Computed values

| Formula | Space group | Functional | Remark | Result | experiment |
|---|---|---|---|---|---|
| AuSiP | R3m | HSE06 | - | calculated least direct gap 1.61 eV | - |
| AgCrF₄ | P2₁/c | HSE06 | - | calculated least direct gap 4.18 eV | - |
| Ag2MgSiTe4 | I-4 | r2SCAN | - | calculated least direct gap 1.32 eV | - |
| Pr2PdO4 | I4/mmm | HSE06 | 4f levels left out | calculated least direct gap 1.29 eV | - |
| ordered GaTe₀.₂₅Se₀.₇₅ | P6₃mc | HSE06 | - | calculated least direct gap 1.44 eV | - |
| Zn2Si2SbAs3 | C2 | HSE06 | - | calculated least direct gap 1.39 eV; density 4.80 g/cm³; energy above competing phases 32 meV/atom | - |
| Zr2ON2 | C2/m | HSE06 | - | calculated least direct gap 3.14 eV | - |
| Zn₃Mn₉O₁₆ | P4̄m2 | HSE06 | - | calculated least direct gap 2.81 eV | - |
| beta-TaON | - | HSE06 | - | calculated least direct gap 3.35 eV | smallest direct gap = 2.67 eV (powder, optical) |
| ordered HgSn₀.₅Si₀.₅P₂ | I4̄ | HSE06 | - | calculated least direct gap 1.20 eV; density 6.03 g/cm³; energy above competing phases 7 meV/atom | - |
| ordered MgTe₀.₈S₀.₂ | I4̄m2 | r²SCAN+rVV10 | - | calculated least direct gap 2.75 eV | - |
| Tl₄SnS₄ | P2₁/c | HSE06 | - | calculated least direct gap 2.57 eV; calculated band gap with spin-orbit coupling 2.33 eV; density 6.36 g/cm³; energy above competing phases -30 meV/atom | band gap = 2.0 eV, density = 6.9 g/cm³ |
| Ga₂GeTe | I4̄2d | HSEsol | - | calculated least direct gap 1.10 eV; density 5.45 g/cm³; energy above competing phases -15 meV/atom | - |
| BaCaSi | Pnma | HSE06 | - | calculated least direct gap 0.66 eV; density 3.43 g/cm³; energy above competing phases -42 meV/atom | - |
| takedaite (Ca₃(BO₃)₂) | - | r²SCANh | - | calculated least direct gap 6.57 eV; density 3.14 g/cm³; energy above competing phases -54 meV/atom | density = 3.096 g/cm³ (calculated from X-ray cell) |
| K2SO3 | P-3m1 | HSE06 | - | calculated least direct gap 6.61 eV | - |
| BaH₂ | Pnma | HSE06 | - | calculated least direct gap 4.41 eV | - |
| orthorhombic GdScO₃ | - | HSE06 | - | calculated least direct gap 6.18 eV | - |
| Zn3MnSe4 | P-43m | HSE06 | - | calculated least direct gap 2.46 eV; calculated band gap with spin-orbit coupling 2.40 eV | - |
| orthorhombic perovskite LaYO₃ | - | HSE06 | - | calculated least direct gap 6.34 eV | - |
| BiSbTe₃ | R3m | HSE06 | - | calculated least direct gap 0.48 eV | - |
| Sr2ZnMoO6 | I4/m | HSE06 | - | calculated least direct gap 3.82 eV | - |
| Na₃InF₆ | P2₁/c | HSE06 | - | calculated least direct gap 7.57 eV | - |
| ordered Mg₀.₄Cd₀.₂Zn₀.₄Te | I4̄m2 | HSE06 | - | calculated least direct gap 2.26 eV | - |
| double perovskite LiSm₂OsO₆ | - | HSE06 | 4f levels left out | calculated least direct gap 2.42 eV; calculated band gap with spin-orbit coupling 2.30 eV | - |
| Ga₄GeSb₂Se | I4̄2m | HSE06 | - | calculated least direct gap 0.71 eV | - |
| AgZn₂InTe₄ | I4̄2m | HSE06+D3 | - | calculated least direct gap 1.66 eV; calculated band gap with spin-orbit coupling 1.38 eV; density 6.01 g/cm³; energy above competing phases 8 meV/atom | - |
| InTeCl | P21/c | HSE06 | - | calculated least direct gap 2.53 eV | - |
| Ag2BeSiTe4 | I-4 | HSE06 | - | calculated least direct gap 1.90 eV; density 5.65 g/cm³; energy above competing phases -9 meV/atom | - |
| Pb₃GeS₄ | I4/mmm | HSE06 | - | calculated least direct gap 0.50 eV | - |
| AgHg₂BSe₄ | I4̄2m | r²SCAN+rVV10 | - | calculated least direct gap 0.49 eV | - |
| chalcopyrite MgSiP₂ | - | HSE06 | - | calculated least direct gap 1.96 eV | band gap = 2.03 eV (chalcopyrite) |